DD-RSH-CAM run on Ca2PtSe in R-3m, No. 166, on the lattice of Ba2PtSe finished: calculated band gap = 1.68 eV
DSH+SOC run on SrSiF6 in Fm-3m finished: calculated smallest direct gap = 14.39 eV
rMS-RPBEl run on Al2B3N5 in I-4m2, No. 119, at 10 GPa finished: volume = 7.4 Å³ per atom
DFT (r2SCAN) run on BaTeF6 in C2/m finished: lowest optical phonon at the zone centre (negative if imaginary) = -74.56 cm⁻¹, mean electronic relative permittivity = 2.051, long-wavelength refractive index (mean over directions) = 1.432
SCAN+rVV10 run on wolframite-type MgMoO4 (remark: doubtful) finished: hole mass (harmonic mean over directions) = 2.851 m_e
hybrid DFT (HSE06) run on TaRhCoZn in I-4m2, No. 119 finished: lowest optical phonon at the zone centre (negative if imaginary) = 144.6 cm⁻¹
DFT-PBEsol run on LiSi2P3 in Imm2, No. 44, +1.5% shear strain between [001] and [100] (remark: without LO-TO splitting) finished: highest zone-center phonon frequency = 518 cm⁻¹
DFT-PBEsol run on MnWF6 in R-3, No. 148 (remark: without LO-TO splitting) finished: highest zone-center phonon frequency = 624 cm⁻¹
DFT (r2SCAN) run on Mg2RuZn in Imm2, No. 44 finished: calculated band gap = 0.00 eV
MACE-MPA-0 (machine-learned potential) run on ScInO3 in Pmn2_1, No. 31 finished: highest zone-centre vibration of the computed cell = 606.1 cm⁻¹
DFT (r2SCAN) run on SrLa2AlN in P4/mmm finished: resistivity times mean free path, ρλ (along c) = 34.93 10⁻¹⁶ Ω m²
SevenNet-0 (machine-learned potential) run on BeZnGeSiAs4 in I-4, No. 82 finished: lowest optical phonon at the zone centre (negative if imaginary) = 73.37 cm⁻¹
WC run on orthorhombic NiGe, -2% biaxial strain in the (001) plane finished: density of states within about 0.2 eV of the Fermi level = 0.360 states/eV per atom, mean in-plane stress, positive in tension = -4.519 GPa
DFT (r2SCAN) run on ZrO2 in Pca2_1, No. 29, +1% biaxial strain in the (010) plane, other dimensions held finished: static dielectric constant = 27.7 [experimental value: ZrO2 (phase not stated): static permittivity = 25 (gate dielectric)]
AM05 run on TiHf2V in F-43m, No. 216 finished: volume = 18.0 Å³ per atom
DD-r2SCANH run on BeCd3S2Se2 in R3m, No. 160 finished: calculated band gap = 2.31 eV
DFT (r2SCAN) run on Sc3AlSi2 in Immm, No. 71, +3.38% shear strain between [100] and [010] (remark: without LO-TO splitting) finished: highest zone-center phonon frequency = 389 cm⁻¹
DFT-PBEsol run on LaY3Sb2Se2 in Pm, No. 6 finished: density of states within about 0.4 eV of the Fermi level = 0.399 states/eV per atom, shear modulus (Hill average) = 39.77 GPa, Young's modulus (Hill average) = 100.7 GPa, highest zone-centre vibration of the computed cell = 191.9 cm⁻¹, energy of mixing from La2SbSe and Y2SbSe in the R-3m structure = 7.878 meV/atom, Poisson's ratio (Hill average) = 0.266
TPSS run on AgZnSn in F-43m, No. 216 finished: density of states within about 0.2 eV of the Fermi level = 0.346 states/eV per atom, mean Fermi velocity = 11.60 10⁵ m/s
DFT (r2SCAN) run on Ba2ZnGa in P4/mmm finished: formation energy = -0.26 eV per atom
DFT-PBEsol run on BeCd2Te3 in P3m1, No. 156, +2.4% biaxial strain in the (0001) plane finished: volume = 30.9 Å³ per atom
MACE-MPA-0 (machine-learned potential) run on Ba2Lu2O5 in Ima2, No. 46 finished: bulk modulus = 94 GPa
PET-OMat-S+D3(BJ) (machine-learned potential) run on RbBr2 in C2/m finished: volume = 40.8 Å³ per atom
hybrid DFT (HSE06) run on MoP in P-6m2, +3% biaxial strain in the (11-20) plane, other dimensions held (remark: without LO-TO splitting) finished: highest zone-center phonon frequency = 389 cm⁻¹ [experimental value: unstrained MoP (P-6m2): highest zone-centre phonon = 409 cm⁻¹ (single crystal, Raman at room temperature)]